DFT results

r²SCAN+rVV10 run on Mg2InAsTe2 [P63mc] finished: bulk modulus B = 44 GPa
DFT-r2SCAN run on Ag4TiNb3O12 [R3c, #161] (remark: the magnetic order is undecided) finished: highest magnetic moment on any atom = 0.14 μ_B, μ_0M_s = 0.05 T, magnitude of the spin polarisation of the Fermi-level density of states = 95 %
r²SCAN+U run on MnGa2O4 [P4122], (112) surface finished: γ_surf = 1.4 J/m2
r²SCAN+rVV10 run on (011)-oriented KThCuPo3 surface [Cmcm, #63] finished: γ_surf = 0.4 J/m2
DFT-r2SCAN run on (101)-oriented Li2Mo2Se3 surface [P-1, #2] (remark: may be polar) finished: γ_surf = 0.5 J/m2
DFT-r2SCAN run on Ba3Ag2O5 [Immm, #71] finished: enthalpy of formation = -1.9 eV per atom
DFT-r2SCAN run on TbCrSi [P4/nmm, #129] finished: average volume per atom = 20 Å^3/atom
DFT-r2SCAN run on Ba3La4Ge13 [Cmcm, #63] finished: enthalpy of formation = -0.7 eV per atom
DFT-r2SCAN run on W24Mo3TcGeAs [P4mm, #99] finished: enthalpy of formation = 0.0 eV per atom
DFT-r2SCAN run on MgNi [Cmcm, #63] (remark: the magnetic order is undecided) finished: highest magnetic moment on any atom = 0.48 μ_B, μ_0M_s = 0.00 T, magnitude of the spin polarisation of the Fermi-level density of states = 0.00 %, E(lowest non-FM order) − E(FM) = -3 meV per magnetic atom
DFT-r2SCAN run on (001)-oriented NiFeTi3Mo17S39 surface [P1, #1] (remark: on the Fe side of (001), O next to Fe, H to Mo and Ti) finished: final-state energy for H2O dissociation onto adjacent sites (r2SCAN) = -0.99 eV
DFT-r2SCAN run on YAl2 (yttrium dialuminide) [P63/mmc, #194] finished: enthalpy of formation = -0.6 eV per atom [experimental value: YAl2 (Fd-3m): formation enthalpy = -151 kJ/mol (298 K)]
DFT-r2SCAN run on Sr3RuO6 [P21/c] finished: enthalpy of formation = -2.3 eV per atom
DFT-r2SCAN run on LiLaCo2O5 [P21/m, #11] finished: net spin moment = 0.0 μ_B/atom
DFT-r2SCAN run on L12 NbRh3, no spin finished: average volume per atom = 14 Å^3/atom [experimental value: NbRh3 (Pm-3m): volume = 14.34 Å³/atom (diffraction)]
RPBE run on (10-10)-oriented NiZn3 surface [P63/mmc, #194] (remark: on (10−10), next to Ni) finished: final-state energy EFS for H2 dissociation (adjacent fragments, RPBE) = 0.29 eV